Computed values

PBE predicts that Li1 Pd1 Si2 in Cmcm has a cell volume per atom of 16.2 Å³/atom.
PET-MAD-S 1.6 (machine-learned potential) gives C5 Nb4 V1 in R-3m a cell volume per atom of 10.9 Å³/atom.
PET-OMAD-S (machine-learned potential) gives Pb3SnTe4 in P4/mmm a cell volume per atom of 32.9 Å³/atom.
EAM (force field) gives Al3 Pt2 in P-3m1 (pressurized to 12 GPa) a cell volume per atom of 15.1 Å³/atom.
PBE+D3(BJ) gives Bi1 Br2 Sb1 Se2 in P21/m a cell volume per atom of 28.7 Å³/atom.
EAM (force field) predicts that Al5 Ti3 in Pmmm (+2% uniaxial strain parallel to [100]) has a cell volume per atom of 16.8 Å³/atom.
PET-MAD-S 1.6 (machine-learned potential) gives Hg4S3Te in I-42m (+2.4% biaxial strain in the (001) plane) a cell volume per atom of 28.5 Å³/atom.
PET-MAD-S 1.6 (machine-learned potential) gives titanium(IV) oxide in Fd-3m a cell volume per atom of 24.2 Å³/atom. When TiO2 (P42/mnm) is measured, the volume is 10.38 Å³/atom (diffraction).
Tersoff (force field) predicts that ordered Ge0.625Si0.375 in Cm ((001) in-plane biaxial strain of +1%) has a cell volume per atom of 21.9 Å³/atom.
RPBE predicts that ordered Sn0.25Si0.25Ge0.5 in P-4m2 ((001) in-plane biaxial strain of +2%) has a cell volume per atom of 27.2 Å³/atom.
r2SCAN gives N1 W1 Zr1 in Cm a cell volume per atom of 13.8 Å³/atom.
SevenNet-l3i5 (machine-learned potential) predicts that LuVO3 in Imma has a cell volume per atom of 11.6 Å³/atom.
MACE-MPA-0 (machine-learned potential) predicts that A-type Y2O3 in P-3m1 (+2% biaxial strain in the (11-20) plane) has a cell volume per atom of 14.2 Å³/atom. Measurements on unstrained Y2O3 (Ia-3) find a volume of 14.91 Å³/atom (diffraction).
PET-OMat-S (machine-learned potential) gives Mg3 S5 Se1 Zn3 in P3m1 a cell volume per atom of 22.2 Å³/atom.
r2SCAN gives Al3 As2 P1 in I-4m2 (+2.25% uniaxial strain parallel to [100]) a cell volume per atom of 22.3 Å³/atom.
PBEsol predicts that Al2 Co1 Ru1 in P4/mmm has a cell volume per atom of 12.3 Å³/atom.